Calculated properties

HSEsol predicts that LiMn<sub>3</sub>NaO<sub>6</sub> (C2) has a maximum site-projected spin moment of 3.711 Bohr magnetons.
mBJ gives MnO<sub>2</sub> (P4<sub>2</sub>nm) ([110] axis strained uniaxially by -0.5%) a maximum site-projected spin moment of 2.520 Bohr magnetons. In experiments on unstrained MnO2 (rutile, P42/mnm), the ordered moment is 2.34 μB (for Mn, neutron scattering).
WC predicts that B2 MnPt (Pm-3m) (remark: not the ground state) has a maximum site-projected spin moment of 3.816 Bohr magnetons. Experiment gives MnPt (P4/mmm) an ordered moment of 4.3 μB (for Mn, atomically ordered).
DFT-PBEsol gives Cr2FeCoO6 (R3) a maximum site-projected spin moment of 3.410 Bohr magnetons.
PBE+U gives F<sub>5</sub>KNaV (Cmcm) a maximum site-projected spin moment of 1.890 Bohr magnetons.
DFT-r2SCAN predicts that MnTe (Cmcm) ((001) biaxial strain, ε = +4.5%) (remark: doubtful: it relaxed to a cell whose proportions differ from the given one's by over 8%) has a maximum site-projected spin moment of 4.368 Bohr magnetons, an E(ε) − E(0) of 29.37 meV atom⁻¹ and a mean biaxial stress (tension positive) of 4.065 GPa. In experiments on unstrained MnTe (P63/mmc), the ordered moment is 4.35 μB (single crystal, for Mn, single-crystal neutron diffraction at 90 K).
PW91 predicts that Cs2CuF6 (Fm-3m) (-3% biaxial strain in the (001) plane) has a maximum site-projected spin moment of 0.433 Bohr magnetons, an E(ε) − E(0) of 0.719 meV atom⁻¹ and a mean biaxial stress (tension positive) of -0.579 GPa.
optB88-vdW predicts that S<sub>4</sub>SnV (P-3m1) ([1-100] axis strained uniaxially by -0.5%) has a maximum site-projected spin moment of 1.195 Bohr magnetons.
DFT-PBEsol predicts that Fe<sub>3</sub>InO<sub>6</sub> (R3) ((0001) biaxial strain, ε = -1%) has a maximum site-projected spin moment of 3.730 Bohr magnetons, an E(ε) − E(0) of 2.461 meV atom⁻¹ and a mean biaxial stress (tension positive) of -3.379 GPa.
DFT-PBE gives AlMn<sub>2</sub>O<sub>4</sub> (Imma) ((001) biaxial strain, ε = +0.5%) (remark: doubtful: differences from other cells or methods may come from unequal k-meshes, smearings or other settings) a maximum site-projected spin moment of 3.570 Bohr magnetons.
PBE+U gives NiSnOF5 (C2/m) a maximum site-projected spin moment of 1.890 Bohr magnetons.
PBE+U gives Co<sub>2</sub>F<sub>6</sub>Mn<sub>2</sub>O (Fd-3m) a maximum site-projected spin moment of 4.690 Bohr magnetons.